Calculated properties

According to r2SCAN meta-GGA, Au2Cu2SnSb [I4mm] has a density ρ of 11.42 g/cm3, an avg. NN distance r_NN of 2.688 Å, an a of 4.211 Å, a c-axis length of 12.49 Å and a mean Sb-site bond distance (CN = 9) of 2.881 Å. At the DFT (PBEsol) level, PtTe [Cmcm] shows an a of 4.222 Å, a unit cell dimension b of 7.327 Å, a c-axis length of 5.533 Å, a density ρ of 12.52 g/cm3, an avg. NN distance r_NN of 2.785 Å and a mean Pt–neighbor distance (8 nearest neighbors) of 2.795 Å. According to PET-OMAD-S (machine-learned potential), Ba2ZrNbO6 [Fm-3m] has a bulk modulus B of 166 GPa. At the optB88-vdW level, Cu2GeTe3 [Imm2] shows a calculated E_g of 0.00 eV. According to HSE06 hybrid DFT, V3FeO6 [R3] has an E_form of -2.49 eV/atom. According to DFT (PBEsol), MgScRu [P-62m] has a volume per atom of 17.4 Å³ per atom. According to DFT (PBEsol), A15 Nb3Ir (+1% biaxial strain in the (001) plane) has a volume per atom of 16.9 Å³ per atom. Experiment gives unstrained Nb3Ir (Pm-3n) a volume of 16.89 Å³/atom (diffraction). According to DFT (PBEsol), c-BN (-1% biaxial strain in the (111) plane) has a calculated direct gap E_g,dir of 8.623 eV. Experiment gives BN (hexagonal (layered), P63/mmc) a smallest direct gap of 6.42 eV (film, 300 K, photocurrent excitation spectroscopy). At the optB88-vdW level, LaHI2 [R3m] shows an E_form of -1.64 eV/atom. At the HSE06 hybrid DFT level, NbCu [P4/mmm] shows a calculated E_g of 0.00 eV. At the DFT (PBEsol) level, Cd3Hg2SeTe4 [I-4m2] shows a frequency of the lowest Γ-point optical mode (negative values denote imaginary frequencies) of 21.47 cm⁻¹. According to SCAN, Ti2CN [P-3m1] has an E_form of -1.53 eV/atom. According to r2SCAN meta-GGA, RbIF [I4/mmm] (remark: without LO-TO splitting) has an ω_max(Γ) of 262 cm⁻¹. According to HSE06 hybrid DFT, V2WIn [P4/mmm] (remark: doubtful: a missing or small moment may come from starting with too little spin, or none) has an E_form of 0.03 eV/atom. According to HSE06 hybrid DFT, Hg7S2Se2Te3 [R3m] has an E_form of -0.25 eV/atom. At the SevenNet-0+D3(BJ) (machine-learned potential) level, Sr2CAs2ClBr [Cm] (remark: doubtful: it relaxed to a cell whose proportions differ from the given one's by over 8%) shows a volume per atom of 26.8 Å³ per atom.